When MoIrSi in F-43m is calculated with PET-OMat-S (machine-learned potential), the average volume per atom is 17 Å³ per atom.
When TiRuCo2Si8 in P2/m (at 4 GPa) is calculated with PET-OMat-S (machine-learned potential), the average volume per atom is 14 Å³ per atom.
We ran DFT-PBEsol on trigonal Co2Cu in #164 and found that its basal-plane resistivity scaling figure of merit (ρ0λ) is 6.432 10⁻¹⁶ Ω m² and its out-of-plane (c-axis) ρλ product is 9.202 10⁻¹⁶ Ω m².
We ran DFT (LDA) on cubic BaCl2 in Fm-3m and found that its Debye characteristic temperature from elastic data is 203.9 K.
In the lab, Ga0.75Al0.25As (alloy, F-43m) shows a band gap of 1.81 eV (film, 300 K, direct, reflectivity). When trigonal AlGa3As4 in #156 is calculated with HSEsol, the theoretical lowest direct bandgap is 1.122 eV.
When monoclinic GeSiN2O in #4 is calculated with DFT-PBEsol, the theoretical energy band gap is 3.8 eV.
We ran DFT-PBEsol on cubic V4N in #221 and found that its unit-cell edge length a is 3.896 Å, its theoretical density is 6.113 g cm⁻³ and its average nearest-neighbor distance ⟨dNN⟩ is 2.110 Å.
We ran DFT-PBE on Ca2SiCO6 in R32 and found that its average volume per atom is 14 Å³ per atom.
We ran MACE-MPA-0 (machine-learned potential) on monoclinic Pt2Pb3S4Se in #8 and found that its formation energy is -0.3 eV per atom.
When orthorhombic GaIn3As3P in #38 is calculated with r2SCAN+D3(BJ)-ATM, the transverse acoustic velocity vT in polycrystalline form is 2.514 km/s and the Debye characteristic temperature from elastic data is 281.4 K.
When monoclinic Mo3WO12 in #6 (applied [010]–[100] shear of +2.25%) is calculated with rev-vdW-DF2, the average nearest-neighbor distance ⟨dNN⟩ is 1.778 Å, the shortest Mo–neighbor distance in the first coordination shell is 1.680 Å and the distance from Mo to its farthest first-shell neighbor is 2.130 Å.
When CdZnAs4 in F222 is calculated with vdW-DF-cx, the average volume per atom is 24 Å³ per atom.
When hexagonal iron arsenide in #194 is calculated with DFT-PBEsol, the total magnetic moment per atom is 0.5 μ_B/atom.
We ran DFT (LDA) on hexagonal B2NP in #187 (external pressure of 2 GPa) and found that its direction-averaged hole mass mh (harmonic mean) is 0.073 m₀.
When orthorhombic HgSnSTe in #25 is calculated with DFT (LDA), the lowest ω_opt(Γ) (< 0 if imaginary) is 42.39 cm⁻¹.
When monoclinic CrPdO2 in #12 (uniaxial [010] strain of +3%) is calculated with DFT (LDA), the average volume per atom is 10 Å³ per atom.
In the lab, unstrained WN (hexagonal, P-6m2) shows a density of 15940 kg/m³. In the lab, unstrained WN (simple hexagonal, P-6m2) shows a = 2.893, c = 2.826 Å (298 K). We ran DFT (LDA) on δ-tungsten mononitride in #187 ((0001) biaxial strain, ε = -1%) and found that its unit-cell edge length a is 2.799 Å, its lattice constant c is 2.878 Å, its theoretical density is 16.83 g cm⁻³, its average nearest-neighbor distance ⟨dNN⟩ is 2.163 Å, its shortest N–neighbor distance in the first coordination shell is 2.163 Å and its distance from N to its farthest first-shell neighbor is 2.163 Å.
In experiments on BP (F-43m), the band gap is 2.2 eV (powder, optical spectroscopy). When hexagonal boron phosphide in #194 is calculated with GFN1-xTB (tight binding), the theoretical energy band gap is 0.2 eV.
When spinel In2MnO4 is calculated with AM05+U, the total magnetic moment per atom is 0.0 μ_B/atom.
When trigonal Al4Se3S in #156 is calculated with PET-OMAD-S+D3(BJ) (machine-learned potential), the bulk modulus B is 38 GPa.
We ran DFT (LDA) on tetragonal GeGa2Te4 in #119 (external pressure of 3 GPa) and found that its N(E) within ~0.2 eV of EF is 0.559 states/eV per atom.
In the lab, AlGaO3 (alloy, R-3c) shows a band gap of 6.45 eV (film, XPS energy-loss onset). We ran DFT-r2SCAN on rhombohedral AlGaO3 in #161 ((0001) biaxial strain, ε = +0.75%) and found that its theoretical energy band gap is 4.5 eV.
When hexagonal Ca3Ag3PBi2 in #174 is calculated with DFT-PBEsol, the bulk modulus B is 60 GPa.
We ran LDA (VWN) on cubic cesium lead iodide in #221 and found that its me* is 0.15 m₀.